Task: estimate the MACE-MPA-0 (machine-learned potential) result for AuAl8 (I4/mmm).
Answer: volume per atom 16.4 Å³/atom

Task: estimate the PBE result for Mg2CrTl5B2 (#127).
Answer: unit-cell edge length a 11.15 Å and unit-cell parameter c 3.639 Å

Q: What does PET-OMAD-S (machine-learned potential) give for CsKInBi (#160)?
A: The c44 is 9.75 GPa, the VRH Poisson's ratio is 0.288, the longitudinal acoustic velocity (polycrystalline average) is 1.724 km s⁻¹, the polycrystalline transverse sound velocity is 0.940 km s⁻¹ and the θ_D from elastic constants is 89.57 K.

Q: What does PET-OMat-S (machine-learned potential) give for Co3Zn2Si (#164)?
A: The Hill shear modulus is 85.61 GPa, the Young's modulus (Voigt–Reuss–Hill average) is 222.5 GPa, the c11 is 320.2 GPa, the c12 is 138.4 GPa, the c13 is 102.5 GPa and the c33 is 339.8 GPa.

Task: estimate the PET-OMAD-S (machine-learned potential) result for Au2HgGeS3Se (#8).
Answer: formation enthalpy -0.11 eV per atom

Task: estimate the HSE06 result for Mn2BiSb3 (#42).
Answer: computed electronic band gap 0.00 eV

Q: What does r2SCAN give for NbW (#38) (+0.8% uniaxial strain parallel to [001])?
A: The maximum first-shell bond length around niobium is 3.299 Å and the average Poisson strain is -0.315 %.

Task: estimate the LDA result for MnRhCoGe (F-43m) (+1% uniaxial strain along [111]).
Answer: volume per atom 12.2 Å³/atom

Q: What does PBEsol give for TlMgSbBr6 (#149) (pressurized to 1 GPa)?
A: The effective mass of electrons is 0.95 m_0.

Q: What does MACE-MPA-0 (machine-learned potential) give for 4H-zinc sulphide (sheared by +1.8% between the [0001] and [1-100] axes)?
A: The E_strain is 0.537 meV atom⁻¹ and the shear stress σ_s is 0.470 GPa.

Q: What does PET-OMat-S (machine-learned potential) give for Zr2W3TiC6 (P4mm) (-1% biaxial strain in the (100) plane)?
A: The volume per atom is 11.1 Å³/atom.

Task: estimate the HSEsol+SOC result for Sc4CdCu2Zn (R-3m) (-0.75% biaxial strain in the (0001) plane).
Answer: volume per atom 18.2 Å³/atom

Q: What does PBEsol give for Ta3W2 (I4/mmm)?
A: The formation enthalpy is -0.09 eV per atom.

Task: estimate the PBEsol+DMFT result for Nb2Ir3 (I4/mmm).
Answer: computed electronic band gap 0.00 eV

Task: estimate the r2SCAN result for Ba2CN2Cl2 (#12).
Answer: lowest zone-centre optic mode frequency (negative when imaginary) 66.88 cm⁻¹

Q: What does MACE-MPA-0 (machine-learned potential) give for Co4Ga3Pb (R-3m)?
A: The bulk elastic modulus is 111 GPa.

Task: estimate the r2SCAN result for Cu4In3Sb (#65) (remark: doubtful).
Answer: density of states N(E) averaged over approximately E_F ± 0.2 eV 0.361 states/eV per atom

Q: What does MACE-MPA-0 (machine-learned potential) give for Ni3PdTe8 (#12)?
A: The formation enthalpy is -0.28 eV per atom.

Task: estimate the r2SCAN result for CaOsN3 (#63).
Answer: density of states N(E) averaged over approximately E_F ± 0.2 eV 0.418 states/eV per atom

Measurements on KCNS (Pbcm) find a = 6.66, b = 6.635, c = 7.58 Å (diffraction, on the paper's own axes). Measurements on unstrained KCNS (orthorhombic, Pbcm) find a density of 1.886 g/cm³ (287 K).
Task: estimate the PBEsol result for orthorhombic KCNS (+2% uniaxial strain parallel to [100]).
Answer: unit-cell edge length a 6.793 Å, lattice constant b 6.507 Å, unit-cell parameter c 7.479 Å, crystal density 1.952 g/cm3, mean nearest-neighbor separation 1.732 Å and shortest bond length from N to its first coordination sphere 1.193 Å

Task: estimate the PET-OMat-S (machine-learned potential) result for Sc3Co4Zn (#166) (remark: without LO-TO splitting).
Answer: highest Γ-point phonon frequency 269 cm⁻¹

Task: estimate the evGW0@PBEsol result for Zn3STe2 (P3m1).
Answer: computed direct band gap 1.298 eV

Q: What does PBEsol give for Sr3N2 (strontium nitride) (#12) (+3% uniaxial strain parallel to [100])?
A: The computed direct band gap is 0.692 eV.

Q: What does PBEsol give for CrPt7 (I4/mmm) (+1.5% uniaxial strain along [001])?
A: The density of states N(E) averaged over approximately E_F ± 0.2 eV is 1.359 states/eV per atom, the spin polarisation in the vicinity of the Fermi level is 33.88 %, the max. atomic spin moment m_s is 2.427 μB and the uniaxial stress (tension positive) is 3.329 GPa.

Q: What does PBEsol give for PdCo2PtGe2 (#38) (pressurized to 3 GPa)?
A: The computed electronic band gap is 0.00 eV.

Task: estimate the PBEsol result for Sr3PbCu2O6 (#1) (Cm ordered phase).
Answer: volume per atom 14.3 Å³/atom

Q: What does SCAN give for MgAl2O4 spinel (Fd-3m) (-1% biaxial strain in the (110) plane)?
A: The computed electronic band gap is 6.22 eV.

Task: estimate the r2SCAN+rVV10 result for Ti2FeNi9 (#123).
Answer: net spin moment 0.45 μB/atom

Task: estimate the PET-OMat-S (machine-learned potential) result for InGaAl5P7 (#160).
Answer: volume per atom 21.6 Å³/atom

Task: estimate the PET-OMat-S (machine-learned potential) result for VSnPtS6 (#156) (remark: doubtful: it includes the strain energy of another functional's geometry).
Answer: formation enthalpy -0.47 eV per atom

Q: What does PBEsol give for Al3AuO6 (#2) (pressurized to 6 GPa)?
A: The volume per atom is 9.8 Å³/atom.

Q: What does PBEsol give for LuNiSi (#109)?
A: The c33 is 213.8 GPa, the c44 is 53.58 GPa, the VRH Poisson's ratio is 0.319, the longitudinal acoustic velocity (polycrystalline average) is 4.722 km s⁻¹, the polycrystalline transverse sound velocity is 2.433 km s⁻¹ and the θ_D from elastic constants is 317.1 K.